Computed values

In experiments on Sr3Fe2O5 (Immm), the ordered moment is 2.76 μB (for Fe, at 1.4 K, by neutron diffraction, on a powder).
Task: estimate the r²SCAN+U result for Sr₃Fe₂O₅ in Immm, no. 71.
Answer: largest atomic moment 3.37 μB, magnetisation 0.00 T and lead of parallel spins over the best other order -105 meV per magnetic atom

Experimentally, PbCN2 (Pnma) has a density of 6.8 g/cm³.
Task: estimate the DFT-r2SCAN result for lead cyanamide in Pnma, no. 62.
Answer: density 6.37 g/cm³, energy above competing phases 64 meV/atom and cohesive energy 4.95 eV/atom